Simulation summary

With PBE, we obtain for orthorhombic MnLi2SiO4 (space group No. 31) a mass density of 3.10 g/cm3, an energy above the convex hull of competing phases of 2 meV atom⁻¹ and a cohesive energy E_c of 5.27 eV atom⁻¹.
Calculations on monoclinic RuPSe (space group No. 14) with PBEsol yield a cell volume per atom of 16 Å^3/atom.
Calculations on triclinic FeSn2F6 (iron tin fluoride) (space group No. 1) with r²SCAN+U yield a cell volume per atom of 16 Å^3/atom.
Calculations on LiFe2Cl6 (space group Fdd2) with r²SCAN+rVV10 yield a total magnetic moment per atom of 0.0 Bohr magnetons per atom.
Calculations on triclinic CoF (cobalt fluoride) (space group No. 1) with r²SCAN+U yield a cell volume per atom of 13 Å^3/atom.
Calculations on cubic Ni20B6As3 (space group No. 225) with r2SCAN yield a cell volume per atom of 10 Å^3/atom.
Calculations on tetragonal MnTaWO6 (manganese tantalum tungsten oxide) (space group No. 102) with r²SCAN+U yield a cell volume per atom of 12 Å^3/atom.
Calculations on orthorhombic SiO2 (space group No. 23) with PBE yield a cell volume per atom of 12 Å^3/atom. When SiO2 (P3121) is measured, the volume is 12.62 Å³/atom (diffraction).
Calculations on monoclinic Li2CoFe3O6 (lithium cobalt iron oxide) (space group No. 5) with r²SCAN+U yield a total magnetic moment per atom of 0.0 Bohr magnetons per atom.
With r2SCAN, we obtain for orthorhombic LiCu3O4 (lithium copper oxide) (space group No. 65) a calculated bandgap energy of 0.2 eV.
With r²SCAN+rVV10, we obtain for orthorhombic Ru2Ge (ruthenium germanide) (space group No. 62) a total magnetic moment per atom of 0.0 Bohr magnetons per atom.
Calculations on monoclinic intermetallic Ca2Ir2Al (space group No. 15) with r2SCAN yield a cell volume per atom of 21 Å^3/atom.
Calculations on Hf5Pb (space group P-62m) with r2SCAN yield a mass density of 13.58 g/cm3, a cohesive energy E_c of 5.77 eV atom⁻¹ and a DOS at E_F of 0.93 per eV per atom.
With G0W0@r²SCAN, we obtain for monoclinic BPO4 (space group No. 7) a lowest direct QP gap from one-shot GW starting from r2SCAN of 11.17 eV and an energy difference between the lowest direct and fundamental quasiparticle gaps (G₀W₀, r²SCAN starting point) of 0.24 eV.
With r²SCAN+rVV10, we obtain for BiInO3 (space group Pna21) a mass density of 8.87 g/cm3, an energy above the convex hull of competing phases of 20 meV atom⁻¹ and a cohesive energy E_c of 4.36 eV atom⁻¹.
Calculations on monoclinic BaSO3 (space group No. 11) with HSE06 yield a calculated bandgap energy of 5.9 eV.
With r2SCAN, we obtain for BaGaSn2 (space group P4/nmm) a mass density of 5.86 g/cm3, a cohesive energy E_c of 3.26 eV atom⁻¹ and a DOS at E_F of 0.39 per eV per atom.
Calculations on rhombohedral Ti2Sc2B5C (space group No. 166) with r2SCAN yield a total magnetic moment per atom of 0.0 Bohr magnetons per atom.
With r2SCAN, we obtain for rhombohedral Li2TaF7 (lithium tantalum fluoride) (space group No. 160) a cell volume per atom of 16 Å^3/atom.
Calculations on hexagonal intermetallic LaNiIr4 (space group No. 187) with r2SCAN yield a total magnetic moment per atom of 0.0 Bohr magnetons per atom.
With HSE06+D3, we obtain for trigonal SrMg2Br6 (strontium magnesium bromide) (space group No. 162) a calculated direct band gap of 5.38 eV and a mass density of 3.92 g/cm3.
Calculations on triclinic LiYMo2O8 (lithium yttrium molybdenum oxide) (space group No. 2) with r2SCAN yield a mass density of 4.57 g/cm3, an energy above the convex hull of competing phases of 6 meV atom⁻¹ and a cohesive energy E_c of 5.91 eV atom⁻¹. As measured, LiYMo2O8 (scheelite, I41/a) has a density of 4.67 g/cm³ (single crystal).
Calculations on MgTa3H5 (space group Cm) (compare: mixture) with PBE against the same mixture yield a ΔE_PBE vs. competing-phase mixture of 2 meV atom⁻¹.
Calculations on KRe3O2N4 (space group Amm2) with r²SCAN+rVV10 yield a shear modulus of 52 GPa and an elastic modulus (E) of 135 GPa.